Q: What does rigid-ion Morse (force field) give for the ZrO₂ (100) surface (P4₂/nmc) (9.0 Å film) (remark: doubtful)?
A: The surface energy σ is 2.47 J/m².
When ZrO2 (tetragonal, P42/nmc) is measured, the mean surface energy is 0.9 J/m² (nanostructure, surface enthalpy, nanocrystalline samples, area from XRD crystallite size, oxide melt solution calorimetry).

Task: estimate the PBE+D3(BJ) result for a neutral missing molybdenum atom in WMoS₃Se (P3m1) (24-atom cell) (remark: doubtful: the moment doesn't fit the electron count, so bands are partly filled on this k-mesh).
Answer: total magnetic moment per cell 1.812 μB and largest on-site spin moment 0.242 μB

Q: What does rSCAN give for a sheet of Mo2SeS3?
A: The electron affinity (EA) is 4.13 eV.

Q: What does DFT-PBE give for In substituting for Si in B20 NiSi (P213) (12.5% In)?
A: The unit-cell parameter a is 4.595 Å, the mean distance between the dopant and its 7 nearest neighbours is 2.610 Å and the relative change in volume per atom is 5.124 %.

Task: estimate the hybrid DFT (HSE06) result for the YScN₂ (110) surface (P4/mmm) (7.1 Å film).
Answer: calculated band-gap energy 1.16 eV

Q: What does DFT-PBE give for the IrAuIn₄ (112̄0) surface (R3̄m) (9.2 Å film)?
A: The work function φ is 4.25 eV.

Q: What does DFT (LDA) give for the Ir₂NiSi₆ (100) surface (Immm) (3.9 Å film)?
A: The density of states N(E) averaged over approximately E_F ± 0.2 eV is 0.537 states/eV per atom.

Q: What does DFT-PBE give for MgZn2Si3N6 (P31m) (remark: doubtful)?
A: The m_h* (harmonic average over directions) is 0.758 m_0.

Q: What does HSE06@PBE give for the HfSiO₄ (110) surface (I4₁/amd) (4.7 Å film)?
A: The ionization potential is 9.11 eV.

Task: estimate the MACE-MPA-0 (machine-learned potential) result for the Ru₂CuAl (100) surface (Pmn2₁) (4.3 Å film).
Answer: surface energy σ 1.63 J/m²

Q: What does WC give for the TiSi (010) surface (Cmmm) (6.2 Å film) (remark: doubtful: it includes the strain energy of another functional's geometry)?
A: The surface energy σ is 1.30 J/m².

Task: estimate the DFT (r2SCAN) result for a neutral Si interstitial in GeSi15 (P3m1) (48-atom cell) (remark: doubtful).
Answer: total magnetic moment per cell 0.153 μB and largest on-site spin moment 0.018 μB

Q: What does AM05 give for InAs (P3m1) (under +2% of biaxial strain in the (0001) plane)?
A: The calculated HOMO-LUMO gap is 0.034 eV.

Task: estimate the DFT (r2SCAN) result for a neutral missing cadmium atom (11-fold site) in γ-brass Au₅Cd₈ (26-atom cell, Cd-rich) (remark: doubtful).
Answer: E_f 0.29 eV

Task: estimate the PBEsol+D4 result for the ordered Zn₀.₅Cd₀.₅O (110) surface (P4/mmm) (4.6 Å film) (remark: doubtful).
Answer: density of states N(E) averaged over approximately E_F ± 0.2 eV 0.053 states/eV per atom

Q: What does DFT-PBE give for ReSTe (F4̄3m)?
A: The V/N is 22.0 Å^3/atom.
When it is measured, the volume is 21.19 Å³/atom (diffraction).